Measurements on PbSe (Fm-3m) find a volume of 28.45 Å³/atom (120 K, diffraction). Calculations on clausthalite (lead selenide) with GGA-PBE yield an average volume per atom of 30.0 Å³/atom.
When GeCrTe3 (R-3) is measured, the volume is 27.36 Å³/atom (270 K, diffraction). Calculations on GeCrTe<sub>3</sub> (R-3) with PET-OMat-S+D3(BJ) (machine-learned potential) yield an average volume per atom of 26.4 Å³/atom.
Calculations on AlIn<sub>2</sub>Ga<sub>9</sub>N<sub>12</sub> (P31m) with GGA-PBEsol yield an average volume per atom of 11.9 Å³/atom.
Measurements on Na3SbS4 (P-421c) find a volume of 23.39 Å³/atom (diffraction). Calculations on sodium thioantimonate (Na<sub>3</sub>SbS<sub>4</sub>) (I-43m) with r²SCAN yield an average volume per atom of 23.0 Å³/atom.
As measured, Ba2ZrO4 (I4/mmm) has a volume of 17.16 Å³/atom (diffraction). Calculations on Ruddlesden-Popper Ba2ZrO4 (I4/mmm) with SevenNet-0 (machine-learned potential) yield an average volume per atom of 17.5 Å³/atom.
In the lab, ZnP2 (P43212) shows a volume of 19.82 Å³/atom (diffraction). Calculations on alpha-zinc diphosphide with GGA-PBEsol yield an average volume per atom of 19.3 Å³/atom.
When SrZrO3 (Pnma) is measured, the volume is 13.79 Å³/atom (diffraction). Calculations on cubic perovskite strontium zirconate with GGA-PBE yield an average volume per atom of 14.4 Å³/atom.
With MACE-MPA-0 (machine-learned potential), we obtain for YInN<sub>2</sub> (P4/mmm) an average volume per atom of 14.0 Å³/atom.